Relaxed structures from a DFT study of Re on Hf's site in HfZrO4 (Cmmm)

They can include metastable forms and reference structures, such as a clean host or a free molecule. Learned potentials proposed many of the starting structures, and made any amorphous part.

A periodic cell (Hf11O48ReZr12, charge +3), relaxed in HSE06 with forces of up to 0.10 eV/Å left:
72
Lattice="6.855 -6.8707 0 -6.855 -6.8707 0 0 0 -9.7154" pbc="T T T"
Re -6.854 -6.869 -9.712
O 0.001 -12.492 -8.331
O 0.001 -1.255 -8.333
Zr 0.001 -10.219 -8.107
O -3.436 -8.965 -8.103
O 3.437 -8.966 -8.103
O 0.001 -8.186 -8.094
Zr -3.386 -6.872 -8.064
Zr 3.387 -6.873 -8.063
O 0.001 -5.555 -8.092
O -3.436 -4.78 -8.102
O 3.438 -4.78 -8.102
Zr 0.001 -3.518 -8.106
O -1.319 -10.358 -6.492
O 1.321 -10.358 -6.492
O -4.796 -6.872 -6.508
O -2.106 -6.872 -6.475
Hf 0 -6.871 -6.457
O 2.107 -6.872 -6.475
O 4.797 -6.872 -6.508
Hf -3.426 -3.437 -6.48
O -1.32 -3.387 -6.492
O 1.322 -3.387 -6.491
Hf 3.429 -3.437 -6.48
Hf 0 -13.74 -6.44
O 0.001 -12.455 -4.856
Zr 0.001 -10.299 -4.857
O -3.411 -8.972 -4.859
O 3.412 -8.972 -4.859
O 0.001 -8.206 -4.859
Zr -3.461 -6.872 -4.858
Zr 3.463 -6.872 -4.858
O 0.001 -5.539 -4.857
O -3.411 -4.772 -4.858
O 3.413 -4.773 -4.858
Zr 0.001 -3.449 -4.859
O 0.001 -1.291 -4.859
Hf 0.001 -6.873 -3.259
Hf 0.001 -0.01 -3.267
O -1.32 -10.356 -3.224
O 1.321 -10.356 -3.224
O -4.795 -6.873 -3.209
O -2.105 -6.873 -3.242
O 2.107 -6.872 -3.242
O 4.797 -6.873 -3.208
Hf -3.427 -3.436 -3.237
O -1.32 -3.385 -3.225
O 1.322 -3.385 -3.225
Hf 3.428 -3.437 -3.237
Zr -3.385 -6.872 -1.653
Zr 3.388 -6.872 -1.652
Zr 0 -10.222 -1.608
O -3.436 -8.965 -1.613
O 3.437 -8.965 -1.613
O 0.001 -8.187 -1.622
O 0 -5.555 -1.625
O -3.436 -4.779 -1.615
O 3.438 -4.779 -1.615
Zr 0 -3.517 -1.609
O 0.001 -12.493 -1.384
O 0.001 -1.252 -1.39
O -1.326 -10.288 0
O 1.327 -10.288 0
O -4.961 -6.872 -0.001
O -2.118 -6.871 0
Hf 0.001 -6.867 -0.001
O 2.119 -6.871 0
O 4.963 -6.872 -0.002
O -1.326 -3.458 0
O 1.327 -3.458 0
Hf -3.427 -3.438 0
Hf 3.428 -3.438 0

A periodic cell (Hf11O48ReZr12, charge +2, net moment 1 μB), relaxed in HSE06:
72
Lattice="6.855 -6.8707 0 -6.855 -6.8707 0 0 0 -9.7154" pbc="T T T"
O 0.001 -12.476 -8.23
O 0.001 -1.268 -8.23
Zr 0.001 -10.275 -8.109
O -3.446 -8.965 -8.103
O 3.447 -8.965 -8.103
O 0.001 -8.197 -8.098
Zr -3.393 -6.872 -8.058
Zr 3.394 -6.872 -8.058
O 0.001 -5.547 -8.098
O -3.446 -4.779 -8.103
O 3.447 -4.779 -8.103
Zr 0.001 -3.467 -8.109
O -1.326 -10.338 -6.488
O 1.328 -10.339 -6.488
O -4.777 -6.872 -6.491
O -2.105 -6.872 -6.482
Hf 0.001 -6.872 -6.471
O 2.107 -6.872 -6.482
O 4.779 -6.872 -6.491
Hf -3.426 -3.437 -6.478
O -1.326 -3.406 -6.488
O 1.328 -3.406 -6.488
Hf 3.429 -3.437 -6.479
Hf 0.001 -0.001 -6.467
O 0.001 -12.434 -4.858
Zr 0.001 -10.306 -4.858
O -3.412 -8.974 -4.858
O 3.413 -8.974 -4.858
O 0.001 -8.201 -4.858
Zr -3.459 -6.872 -4.857
Zr 3.461 -6.872 -4.858
O 0.001 -5.544 -4.858
O -3.412 -4.77 -4.858
O 3.413 -4.77 -4.858
Zr 0.001 -3.439 -4.858
O 0.001 -1.31 -4.858
O -1.326 -10.338 -3.228
O 1.328 -10.338 -3.228
O -4.777 -6.872 -3.225
O -2.105 -6.872 -3.234
Hf 0.001 -6.872 -3.245
O 2.107 -6.872 -3.234
O 4.779 -6.872 -3.225
Hf -3.427 -3.437 -3.237
O -1.326 -3.405 -3.228
O 1.328 -3.406 -3.228
Hf 3.428 -3.437 -3.237
Hf 0.001 -0.002 -3.247
Zr -3.393 -6.872 -1.659
Zr 3.395 -6.872 -1.659
Zr 0 -10.276 -1.607
O -3.446 -8.965 -1.613
O 3.447 -8.965 -1.613
O 0.001 -8.197 -1.618
O 0.001 -5.547 -1.619
O -3.446 -4.779 -1.613
O 3.447 -4.779 -1.613
Zr 0 -3.467 -1.607
O 0.001 -12.476 -1.486
O 0.001 -1.268 -1.487
O -1.332 -10.288 0
O 1.334 -10.288 0
O -4.978 -6.873 -0.001
O -2.13 -6.872 0
Hf 0.001 -6.871 -0.001
O 2.132 -6.872 -0.001
O 4.98 -6.872 -0.001
O -1.332 -3.456 0
O 1.333 -3.456 0
Hf -3.427 -3.437 -0.001
Hf 3.428 -3.437 -0.001
Re 0.001 -0.001 0

A periodic cell (Hf11O48ReZr12, charge +1, net moment 2 μB), relaxed in HSE06 with forces of up to 0.32 eV/Å left:
72
Lattice="6.855 -6.8707 0 -6.855 -6.8707 0 0 0 -9.7154" pbc="T T T"
O 0.001 -12.475 -8.228
Zr 0.001 -10.282 -8.116
O -3.438 -8.977 -8.096
O 3.44 -8.977 -8.096
O 0.001 -8.201 -8.097
Zr -3.423 -6.878 -8.081
Zr 3.424 -6.878 -8.08
O 0.001 -5.543 -8.102
O -3.442 -4.776 -8.102
O 3.444 -4.776 -8.103
Zr 0 -3.433 -8.097
O 0.001 -1.316 -8.143
O -1.326 -10.341 -6.492
O 1.327 -10.342 -6.492
O -4.77 -6.86 -6.477
O -2.104 -6.873 -6.488
Hf 0.001 -6.861 -6.482
O 2.104 -6.872 -6.488
O 4.773 -6.86 -6.477
Hf -3.426 -3.443 -6.479
O -1.332 -3.425 -6.474
O 1.333 -3.425 -6.474
Hf 3.427 -3.444 -6.48
Hf 0.001 -0.033 -6.481
O 0 -12.427 -4.861
Zr 0.001 -10.309 -4.861
O -3.409 -8.977 -4.864
O 3.411 -8.977 -4.863
O 0.001 -8.198 -4.865
Zr -3.43 -6.872 -4.856
Zr 3.432 -6.872 -4.858
O 0.001 -5.546 -4.852
O -3.411 -4.767 -4.853
O 3.413 -4.767 -4.852
Zr 0 -3.435 -4.853
O 0.001 -1.318 -4.856
Hf 0.001 -13.713 -3.234
Hf -3.426 -10.3 -3.235
O -1.331 -10.319 -3.241
O 1.333 -10.32 -3.241
Hf 3.427 -10.3 -3.236
O -4.772 -6.883 -3.238
O -2.102 -6.872 -3.227
Hf 0.001 -6.882 -3.233
O 2.104 -6.871 -3.228
O 4.773 -6.883 -3.239
O -1.328 -3.403 -3.226
O 1.329 -3.403 -3.226
O 0 -12.427 -1.572
Zr 0.001 -10.309 -1.615
O -3.443 -8.967 -1.614
O 3.444 -8.968 -1.614
O 0.001 -8.201 -1.615
Zr -3.423 -6.867 -1.637
Zr 3.424 -6.867 -1.637
O 0.001 -5.542 -1.618
O -3.438 -4.768 -1.62
O 3.44 -4.769 -1.62
Zr 0.001 -3.46 -1.605
O 0 -1.27 -1.488
O -1.334 -10.29 -0.001
O 1.336 -10.29 -0.001
O -4.888 -6.872 -0.001
O -2.123 -6.872 -0.001
Hf 0.001 -6.873 -0.001
O 2.124 -6.872 0
O 4.889 -6.872 0
O -1.331 -3.455 0
O 1.333 -3.455 0
Hf -3.426 -3.436 -0.001
Hf 3.428 -3.436 -0.002
Re 0.001 -0.003 0

A periodic cell (Hf11O48ReZr12, net moment 3 μB), relaxed in HSE06 with forces of up to 0.20 eV/Å left:
72
Lattice="6.855 -6.8707 0 -6.855 -6.8707 0 0 0 -9.7154" pbc="T T T"
O 0 -12.436 -8.15
O 0 -1.308 -8.15
Zr 0.001 -10.321 -8.103
O -3.43 -8.978 -8.097
O 3.432 -8.978 -8.097
O 0.001 -8.205 -8.098
Zr -3.452 -6.872 -8.099
Zr 3.454 -6.872 -8.099
O 0.001 -5.539 -8.099
O -3.43 -4.766 -8.097
O 3.432 -4.766 -8.097
Zr 0 -3.423 -8.102
O -1.331 -10.323 -6.48
O 1.333 -10.323 -6.48
O -4.766 -6.872 -6.474
O -2.098 -6.872 -6.486
Hf 0.001 -6.872 -6.48
O 2.1 -6.872 -6.486
O 4.768 -6.872 -6.474
Hf -3.427 -3.437 -6.478
O -1.331 -3.421 -6.48
O 1.333 -3.421 -6.48
Hf 3.428 -3.437 -6.478
Hf 0.001 -0.001 -6.5
O 0.001 -12.425 -4.858
Zr 0.001 -10.314 -4.858
O -3.419 -8.977 -4.858
O 3.421 -8.977 -4.858
O 0.001 -8.204 -4.858
Zr -3.42 -6.872 -4.857
Zr 3.421 -6.872 -4.858
O 0.001 -5.54 -4.858
O -3.419 -4.767 -4.858
O 3.421 -4.767 -4.858
Zr 0.001 -3.43 -4.858
O 0.001 -1.319 -4.858
O -1.331 -10.323 -3.236
O 1.333 -10.323 -3.236
O -4.767 -6.872 -3.242
O -2.098 -6.872 -3.23
Hf 0.001 -6.872 -3.236
O 2.099 -6.872 -3.23
O 4.768 -6.872 -3.242
Hf -3.427 -3.437 -3.238
O -1.331 -3.421 -3.236
O 1.333 -3.421 -3.236
Hf 3.429 -3.437 -3.238
Hf 0 -0.001 -3.216
O 0.001 -12.436 -1.566
Zr 0.001 -10.321 -1.614
O -3.43 -8.978 -1.619
O 3.431 -8.978 -1.619
O 0.001 -8.205 -1.617
Zr -3.452 -6.872 -1.618
Zr 3.453 -6.872 -1.617
O 0.001 -5.539 -1.617
O -3.43 -4.766 -1.619
O 3.431 -4.766 -1.619
Zr 0.001 -3.423 -1.614
O 0.001 -1.308 -1.566
O -1.334 -10.3 -0.001
O 1.336 -10.3 0
O -4.816 -6.872 0
O -2.112 -6.872 -0.001
Hf 0.001 -6.872 -0.001
O 2.113 -6.872 0
O 4.818 -6.872 -0.001
Hf -3.427 -3.437 -0.001
O -1.334 -3.444 -0.001
O 1.335 -3.444 0
Hf 3.429 -3.437 -0.001
Re 0.001 -0.001 -0.001

A periodic cell (Hf11O48ReZr12, charge -1, net moment 2 μB), relaxed in HSE06 with forces of up to 0.13 eV/Å left:
72
Lattice="6.855 -6.8707 0 -6.855 -6.8707 0 0 0 -9.7154" pbc="T T T"
O -0.001 -12.379 -8.073
Zr 0 -10.331 -8.107
O -3.438 -8.979 -8.096
O 3.441 -8.979 -8.096
O 0 -8.197 -8.098
Zr -3.457 -6.871 -8.103
Zr 3.46 -6.872 -8.103
O 0 -5.547 -8.098
O -3.437 -4.765 -8.096
O 3.44 -4.765 -8.096
Zr 0 -3.413 -8.106
O -0.001 -1.366 -8.073
O -1.337 -10.296 -6.475
O 1.339 -10.296 -6.476
O -4.759 -6.872 -6.475
O -2.1 -6.872 -6.483
Hf 0.001 -6.872 -6.481
O 2.103 -6.872 -6.484
O 4.761 -6.872 -6.474
Hf -3.427 -3.438 -6.478
O -1.337 -3.448 -6.475
O 1.339 -3.447 -6.475
Hf 3.428 -3.437 -6.479
Hf 0.002 0 -6.531
O 0.001 -12.413 -4.858
Zr 0.001 -10.332 -4.858
O -3.436 -8.978 -4.858
O 3.437 -8.978 -4.858
O 0.001 -8.2 -4.858
Zr -3.421 -6.872 -4.858
Zr 3.423 -6.872 -4.857
O 0.001 -5.545 -4.858
O -3.435 -4.766 -4.858
O 3.437 -4.766 -4.858
Zr 0 -3.413 -4.857
O 0.001 -1.331 -4.858
O -1.337 -10.296 -3.24
O 1.339 -10.296 -3.241
O -4.759 -6.872 -3.241
O -2.101 -6.872 -3.232
Hf 0.001 -6.872 -3.236
O 2.102 -6.872 -3.233
O 4.761 -6.872 -3.24
Hf -3.427 -3.437 -3.237
O -1.338 -3.448 -3.241
O 1.34 -3.448 -3.241
Hf 3.429 -3.438 -3.237
Hf 0 -0.001 -3.181
O 0.002 -12.378 -1.643
Zr 0.002 -10.329 -1.61
O -3.439 -8.979 -1.62
O 3.439 -8.979 -1.62
O 0.001 -8.197 -1.619
Zr -3.458 -6.871 -1.613
Zr 3.458 -6.872 -1.612
O 0.001 -5.547 -1.618
O -3.438 -4.765 -1.62
O 3.438 -4.765 -1.62
Zr 0.001 -3.415 -1.611
O 0.003 -1.367 -1.644
O -1.342 -10.282 -0.001
O 1.344 -10.282 0
O -4.798 -6.873 0.001
O -2.112 -6.872 0
Hf 0.001 -6.872 0
O 2.113 -6.872 0
O 4.8 -6.873 -0.002
O -1.341 -3.461 -0.001
O 1.343 -3.461 0
Hf -3.427 -3.437 -0.001
Hf 3.429 -3.437 0
Re 0.001 -0.001 -0.001

A periodic cell (Hf11O48ReZr12, charge -2, net moment 1 μB), relaxed in HSE06 with forces of up to 0.17 eV/Å left:
72
Lattice="6.855 -6.8707 0 -6.855 -6.8707 0 0 0 -9.7154" pbc="T T T"
O 1.353 -10.248 -9.713
O -4.795 -6.873 -9.688
O 2.105 -6.872 -9.686
O 1.353 -3.496 -9.713
Re 6.794 -6.872 -9.566
Zr 3.645 -6.872 -8.153
O 0.041 -12.257 -8.052
Zr 0.006 -10.264 -8.096
O -3.442 -8.986 -8.093
O 3.505 -8.972 -8.106
O -0.02 -8.174 -8.096
Zr -3.445 -6.872 -8.1
O -0.02 -5.571 -8.096
O -3.442 -4.758 -8.094
O 3.505 -4.772 -8.106
Zr 0.005 -3.48 -8.096
O 0.041 -1.487 -8.05
Hf -6.853 -6.871 -6.668
O -1.337 -10.271 -6.457
O 1.351 -10.245 -6.465
O -4.757 -6.872 -6.482
O -2.097 -6.872 -6.471
Hf 0.036 -6.872 -6.468
O 2.129 -6.872 -6.535
O -1.338 -3.473 -6.458
O 1.352 -3.499 -6.466
Hf -3.42 -3.431 -6.48
Hf 3.435 -3.443 -6.479
O 4.788 -6.872 -6.422
O 0.008 -12.409 -4.853
Zr 0.007 -10.359 -4.852
O -3.444 -8.98 -4.864
O 3.436 -8.983 -4.856
O -0.001 -8.202 -4.855
Zr -3.442 -6.872 -4.854
Zr 3.394 -6.872 -4.882
O -0.001 -5.542 -4.855
O -3.443 -4.764 -4.864
O 3.436 -4.762 -4.856
Zr 0.006 -3.385 -4.853
O 0.008 -1.334 -4.853
O 2.063 -6.872 -3.277
O 4.732 -6.872 -3.259
Hf -3.424 -10.305 -3.238
O -1.337 -10.302 -3.233
O 1.342 -10.311 -3.235
O -4.781 -6.872 -3.24
O -2.13 -6.872 -3.227
Hf -0.04 -6.872 -3.236
Hf 6.806 -6.872 -3.2
Hf -3.424 -3.439 -3.238
O -1.337 -3.442 -3.234
O 1.342 -3.433 -3.235
O -0.003 -12.4 -1.593
Zr 0.008 -10.375 -1.597
O -3.444 -8.978 -1.619
O 3.412 -8.989 -1.63
O 0.007 -8.2 -1.624
Zr -3.518 -6.872 -1.582
Zr 3.371 -6.872 -1.623
O 0.007 -5.544 -1.624
O -3.443 -4.766 -1.619
O 3.412 -4.755 -1.63
Zr 0.008 -3.369 -1.598
O -0.003 -1.345 -1.593
O 4.769 -6.872 -0.177
Hf -3.422 -10.306 -0.006
O -1.342 -10.263 -0.006
O -2.116 -6.872 -0.008
Hf 0.012 -6.872 -0.016
O -1.342 -3.48 -0.006
Hf -3.422 -3.438 -0.006

A periodic cell (Hf11O48ReZr12, charge -3), relaxed in HSE06 with forces of up to 0.16 eV/Å left:
72
Lattice="6.855 -6.8707 0 -6.855 -6.8707 0 0 0 -9.7154" pbc="T T T"
O -4.791 -6.873 -9.69
O 2.111 -6.872 -9.688
Re 6.751 -6.873 -9.47
Zr 3.745 -6.872 -8.179
Zr 0.011 -10.243 -8.088
O -3.452 -8.992 -8.093
O 3.529 -8.974 -8.109
O -0.019 -8.16 -8.097
Zr -3.478 -6.872 -8.104
O -0.019 -5.584 -8.097
O -3.452 -4.752 -8.094
O 3.529 -4.77 -8.109
Zr 0.011 -3.501 -8.092
O 0.078 -12.196 -8.044
O 0.081 -1.548 -8.038
Hf 6.834 -6.871 -6.724
O -1.341 -10.255 -6.451
O 1.359 -10.219 -6.456
O -4.758 -6.871 -6.476
O -2.097 -6.872 -6.469
Hf 0.045 -6.872 -6.466
O 2.132 -6.872 -6.532
O -1.341 -3.49 -6.452
O 1.358 -3.527 -6.456
Hf -3.419 -3.425 -6.479
Hf 3.435 -3.449 -6.479
O 4.793 -6.871 -6.38
Zr 0.006 -10.367 -4.852
O -3.451 -8.979 -4.868
O 3.44 -8.986 -4.853
O -0.007 -8.201 -4.852
Zr -3.443 -6.872 -4.859
Zr 3.374 -6.872 -4.888
O -0.008 -5.543 -4.852
O -3.45 -4.765 -4.867
O 3.44 -4.758 -4.852
Zr 0.006 -3.376 -4.854
O 0.007 -12.392 -4.843
O 0.007 -1.352 -4.843
O 2.045 -6.872 -3.286
O 4.724 -6.872 -3.263
Hf -3.426 -10.301 -3.24
O -1.342 -10.293 -3.232
O 1.343 -10.31 -3.234
O -4.785 -6.872 -3.236
O -2.134 -6.872 -3.231
Hf -0.045 -6.872 -3.235
Hf 6.797 -6.872 -3.205
O -1.342 -3.452 -3.233
Hf -3.425 -3.442 -3.24
O 1.343 -3.434 -3.234
O -0.015 -12.398 -1.598
Zr 0.007 -10.388 -1.601
O -3.448 -8.979 -1.619
O 3.409 -9.001 -1.639
O 0.002 -8.201 -1.624
Zr -3.527 -6.872 -1.572
Zr 3.359 -6.872 -1.619
O 0.002 -5.544 -1.624
O -3.448 -4.765 -1.619
O 3.409 -4.743 -1.638
Zr 0.007 -3.357 -1.602
O -0.014 -1.347 -1.599
O 4.772 -6.872 -0.243
Hf -3.421 -10.311 -0.008
O -1.341 -10.25 -0.009
O 1.355 -10.231 -0.005
O -2.115 -6.872 -0.005
Hf 0.022 -6.872 -0.018
O -1.341 -3.493 -0.009
O 1.355 -3.512 -0.005
Hf -3.422 -3.433 -0.009

A periodic cell (Hf11O48ReZr12, charge +3), relaxed in DD-RSH-CAM with forces of up to 0.14 eV/Å left:
72
Lattice="6.855 -6.8707 0 -6.855 -6.8707 0 0 0 -9.7154" pbc="T T T"
Re -6.854 -6.869 -9.712
O 0.001 -12.499 -8.34
O 0.001 -1.249 -8.343
Zr 0.001 -10.213 -8.108
O -3.436 -8.968 -8.102
O 3.438 -8.968 -8.102
O 0.001 -8.182 -8.094
Zr -3.391 -6.872 -8.063
Zr 3.393 -6.873 -8.062
O 0.001 -5.56 -8.093
O -3.437 -4.777 -8.102
O 3.438 -4.777 -8.102
Zr 0.001 -3.524 -8.107
O -1.314 -10.352 -6.492
O 1.316 -10.352 -6.492
O -4.793 -6.872 -6.504
O -2.112 -6.872 -6.478
Hf 0 -6.871 -6.457
O 2.113 -6.872 -6.478
O 4.794 -6.872 -6.504
Hf -3.426 -3.437 -6.48
O -1.315 -3.393 -6.492
O 1.317 -3.393 -6.492
Hf 3.429 -3.437 -6.48
Hf -6.855 -6.869 -6.44
O 0.001 -12.459 -4.856
Zr 0.001 -10.299 -4.857
O -3.414 -8.974 -4.859
O 3.415 -8.974 -4.859
O 0.001 -8.203 -4.858
Zr -3.457 -6.872 -4.858
Zr 3.459 -6.872 -4.858
O 0.001 -5.542 -4.858
O -3.414 -4.77 -4.858
O 3.416 -4.77 -4.858
Zr 0.001 -3.449 -4.859
O 0.001 -1.288 -4.858
Hf 0.001 -6.873 -3.258
Hf 0.001 -0.009 -3.267
O -1.314 -10.35 -3.224
O 1.316 -10.35 -3.224
O -4.792 -6.873 -3.212
O -2.112 -6.873 -3.238
O 2.114 -6.872 -3.238
O 4.794 -6.873 -3.212
Hf -3.427 -3.436 -3.237
O -1.315 -3.391 -3.225
O 1.317 -3.391 -3.225
Hf 3.428 -3.437 -3.237
Zr -3.39 -6.872 -1.654
Zr 3.393 -6.872 -1.653
Zr 0 -10.216 -1.608
O -3.436 -8.968 -1.614
O 3.438 -8.968 -1.614
O 0.001 -8.183 -1.622
O 0.001 -5.559 -1.624
O -3.436 -4.777 -1.615
O 3.438 -4.777 -1.615
Zr 0 -3.523 -1.608
O 0.001 -12.5 -1.374
O 0.001 -1.245 -1.381
O -1.32 -10.279 0
O 1.322 -10.28 0
O -4.97 -6.873 -0.001
O -2.128 -6.871 0
Hf 0.001 -6.867 -0.002
O 2.129 -6.871 0
O 4.972 -6.873 -0.002
O -1.321 -3.466 -0.001
O 1.322 -3.466 0
Hf -3.427 -3.437 0
Hf 3.428 -3.438 0

A periodic cell (Hf11O48ReZr12, charge +2, net moment 1 μB), relaxed in DD-RSH-CAM with forces of up to 0.15 eV/Å left:
72
Lattice="6.855 -6.8707 0 -6.855 -6.8707 0 0 0 -9.7154" pbc="T T T"
O 0.001 -12.483 -8.235
O 0.001 -1.261 -8.234
Zr 0.001 -10.273 -8.11
O -3.445 -8.967 -8.103
O 3.447 -8.968 -8.103
O 0.001 -8.194 -8.099
Zr -3.396 -6.872 -8.056
Zr 3.398 -6.872 -8.056
O 0.001 -5.55 -8.099
O -3.445 -4.777 -8.103
O 3.447 -4.777 -8.103
Zr 0.001 -3.469 -8.11
O -1.321 -10.336 -6.488
O 1.323 -10.336 -6.488
O -4.773 -6.872 -6.488
O -2.111 -6.872 -6.484
Hf 0.001 -6.872 -6.472
O 2.113 -6.872 -6.484
O 4.774 -6.872 -6.488
Hf -3.426 -3.437 -6.479
O -1.321 -3.409 -6.488
O 1.323 -3.408 -6.488
Hf 3.429 -3.437 -6.479
Hf 0.001 -0.001 -6.467
O 0.001 -12.437 -4.858
Zr 0.001 -10.306 -4.858
O -3.413 -8.977 -4.858
O 3.415 -8.977 -4.858
O 0.001 -8.197 -4.858
Zr -3.457 -6.872 -4.857
Zr 3.459 -6.872 -4.858
O 0.001 -5.547 -4.858
O -3.413 -4.768 -4.858
O 3.415 -4.768 -4.858
Zr 0.001 -3.438 -4.858
O 0.001 -1.307 -4.858
O -1.321 -10.336 -3.228
O 1.323 -10.335 -3.228
O -4.773 -6.872 -3.228
O -2.111 -6.872 -3.232
Hf 0.001 -6.872 -3.244
O 2.112 -6.872 -3.232
O 4.775 -6.872 -3.228
Hf -3.427 -3.437 -3.237
O -1.321 -3.408 -3.228
O 1.323 -3.409 -3.228
Hf 3.428 -3.437 -3.237
Hf 0.001 -0.002 -3.247
Zr -3.396 -6.872 -1.661
Zr 3.398 -6.872 -1.661
Zr 0.001 -10.274 -1.607
O -3.445 -8.967 -1.613
O 3.447 -8.967 -1.613
O 0.001 -8.194 -1.617
O 0.001 -5.55 -1.617
O -3.445 -4.777 -1.613
O 3.447 -4.777 -1.613
Zr 0 -3.469 -1.607
O 0.001 -12.482 -1.481
O 0.001 -1.262 -1.482
O -1.327 -10.285 0
O 1.329 -10.285 0
O -4.988 -6.873 -0.001
O -2.141 -6.872 0
Hf 0.001 -6.871 -0.001
O 2.142 -6.872 0
O 4.99 -6.873 -0.001
O -1.327 -3.459 0
O 1.329 -3.459 0
Hf -3.427 -3.437 -0.001
Hf 3.428 -3.437 -0.001
Re 0.001 -0.001 0

A periodic cell (Hf11O48ReZr12, charge +1, net moment 2 μB), relaxed in DD-RSH-CAM with forces of up to 0.22 eV/Å left:
72
Lattice="6.855 -6.8707 0 -6.855 -6.8707 0 0 0 -9.7154" pbc="T T T"
O 0.001 -12.48 -8.23
Zr 0.001 -10.283 -8.112
O -3.44 -8.978 -8.096
O 3.441 -8.978 -8.096
O 0.001 -8.197 -8.097
Zr -3.428 -6.876 -8.079
Zr 3.43 -6.876 -8.08
O 0.001 -5.549 -8.1
O -3.442 -4.772 -8.102
O 3.444 -4.772 -8.102
Zr 0.001 -3.437 -8.102
O 0.001 -1.31 -8.15
O -1.323 -10.337 -6.492
O 1.324 -10.337 -6.492
O -4.769 -6.864 -6.478
O -2.11 -6.872 -6.49
Hf 0.001 -6.863 -6.475
O 2.112 -6.872 -6.49
O 4.77 -6.864 -6.478
Hf -3.426 -3.443 -6.478
O -1.325 -3.424 -6.477
O 1.326 -3.424 -6.477
Hf 3.427 -3.443 -6.478
Hf 0.001 -0.029 -6.48
O 0.001 -12.427 -4.86
Zr 0.001 -10.311 -4.864
O -3.413 -8.978 -4.863
O 3.415 -8.978 -4.863
O 0.001 -8.199 -4.864
Zr -3.435 -6.872 -4.858
Zr 3.437 -6.872 -4.858
O 0.001 -5.546 -4.852
O -3.413 -4.766 -4.853
O 3.415 -4.766 -4.853
Zr 0.001 -3.433 -4.852
O 0.001 -1.317 -4.856
Hf 0.001 -13.715 -3.236
Hf -3.426 -10.301 -3.238
O -1.325 -10.32 -3.239
O 1.326 -10.32 -3.239
Hf 3.427 -10.301 -3.238
O -4.768 -6.88 -3.238
O -2.11 -6.872 -3.226
Hf 0.001 -6.881 -3.241
O 2.112 -6.872 -3.226
O 4.77 -6.881 -3.238
O -1.322 -3.407 -3.223
O 1.324 -3.407 -3.223
O 0.001 -12.434 -1.566
Zr 0.001 -10.307 -1.615
O -3.442 -8.972 -1.614
O 3.444 -8.972 -1.614
O 0.001 -8.195 -1.616
Zr -3.428 -6.868 -1.636
Zr 3.43 -6.868 -1.637
O 0.001 -5.547 -1.619
O -3.44 -4.766 -1.62
O 3.441 -4.766 -1.62
Zr 0.001 -3.461 -1.603
O 0.001 -1.264 -1.486
O -1.328 -10.289 0
O 1.329 -10.289 0
O -4.896 -6.872 0
O -2.132 -6.872 0
Hf 0.001 -6.872 0
O 2.134 -6.872 0
O 4.898 -6.872 0
O -1.328 -3.455 -0.001
O 1.33 -3.455 -0.001
Hf -3.427 -3.437 0
Hf 3.428 -3.437 0
Re 0.001 -0.002 0

A periodic cell (Hf11O48ReZr12, net moment 3 μB), relaxed in DD-RSH-CAM with forces of up to 0.14 eV/Å left:
72
Lattice="6.855 -6.8707 0 -6.855 -6.8707 0 0 0 -9.7154" pbc="T T T"
O 0.001 -12.439 -8.142
Zr 0.001 -10.319 -8.106
O -3.431 -8.98 -8.096
O 3.433 -8.98 -8.096
O 0.001 -8.202 -8.099
Zr -3.449 -6.872 -8.099
Zr 3.451 -6.872 -8.1
O 0.001 -5.542 -8.099
O -3.431 -4.764 -8.096
O 3.433 -4.764 -8.096
Zr 0.001 -3.425 -8.106
O 0 -1.305 -8.142
O -1.326 -10.322 -6.481
O 1.328 -10.322 -6.481
O -4.761 -6.872 -6.475
O -2.103 -6.872 -6.484
Hf 0.001 -6.872 -6.484
O 2.105 -6.872 -6.484
O 4.762 -6.872 -6.475
Hf -3.427 -3.437 -6.479
O -1.326 -3.422 -6.481
O 1.328 -3.422 -6.481
Hf 3.428 -3.437 -6.479
Hf 0.001 -0.001 -6.488
O 0.001 -12.418 -4.858
Zr 0.001 -10.311 -4.858
O -3.419 -8.981 -4.858
O 3.421 -8.981 -4.858
O 0.001 -8.199 -4.858
Zr -3.42 -6.872 -4.859
Zr 3.421 -6.872 -4.858
O 0.001 -5.545 -4.858
O -3.419 -4.764 -4.858
O 3.421 -4.763 -4.858
Zr 0.001 -3.433 -4.858
O 0.001 -1.326 -4.858
O -1.326 -10.322 -3.235
O 1.327 -10.322 -3.235
O -4.76 -6.872 -3.241
O -2.104 -6.872 -3.232
Hf 0.001 -6.872 -3.232
O 2.105 -6.872 -3.232
O 4.763 -6.872 -3.241
Hf -3.427 -3.436 -3.237
O -1.326 -3.422 -3.235
O 1.327 -3.422 -3.235
Hf 3.428 -3.437 -3.237
Hf 0.001 -0.001 -3.228
O 0.001 -12.439 -1.574
Zr 0.001 -10.319 -1.61
O -3.432 -8.98 -1.62
O 3.433 -8.98 -1.62
O 0.001 -8.202 -1.617
Zr -3.45 -6.872 -1.616
Zr 3.451 -6.872 -1.616
O 0.001 -5.542 -1.617
O -3.432 -4.764 -1.62
O 3.433 -4.764 -1.62
Zr 0.001 -3.425 -1.61
O 0.001 -1.305 -1.574
O -1.33 -10.3 0
O 1.332 -10.3 0
O -4.811 -6.872 0
O -2.117 -6.872 0
Hf 0.001 -6.872 0
O 2.119 -6.872 0
O 4.812 -6.872 -0.001
Hf -3.427 -3.437 0
O -1.33 -3.444 0
O 1.332 -3.444 0
Hf 3.428 -3.437 0
Re 0.001 -0.002 0
